DFT results

Crystal, Symmetry, Case, Functional, Remark, Formation energy [eV/atom], measured
tetragonal K2SnCl6, P4/mnc, -, rSCAN, doubtful: it includes the strain energy of another functional's geometry, -1.70, "K2SnCl6 (Fm-3m): formation enthalpy -1482 kJ/mol (powder, 298 K, experimental value quoted from the HSC Chemistry 8 database)"
orthorhombic CaMnNiO4, Pmmn, -, PBE+U, -, -2.12, -
CsCl-type PdMg, -, -, GGA-PBEsol, -, -0.70, -
orthorhombic ZrNb7N8, Pmmm, -, MACE-MPA-0 (machine-learned potential), -, -1.04, -
trigonal PbIrPAs, P3m1, -, r²SCAN, -, -0.05, -
AlH2F, P4/mmm, -, SCAN, -, -1.31, -
wurtzite SiGe, -, -, GGA-PBE, -, 0.05, -
argutite (GeO2), -, initial symmetry Pnnm, PBE+D3(BJ), -, -1.70, formation enthalpy -580.1 kJ/mol (298.15 K)
trigonal Ti2SnMoS8, P3m1, -, GGA-PBE, doubtful: it includes the strain energy of another functional's geometry, -0.75, -
tetragonal Tl2FBr, P4/mmm, -, DFT-LDA, -, -1.25, -
rhombohedral SnZnTe2, R-3m, -, GGA-PBE, doubtful: it includes the strain energy of another functional's geometry, -0.20, -
tetragonal HfSn3S8, P-4m2, -, GGA-PBEsol, doubtful: it includes the strain energy of another functional's geometry, -0.51, -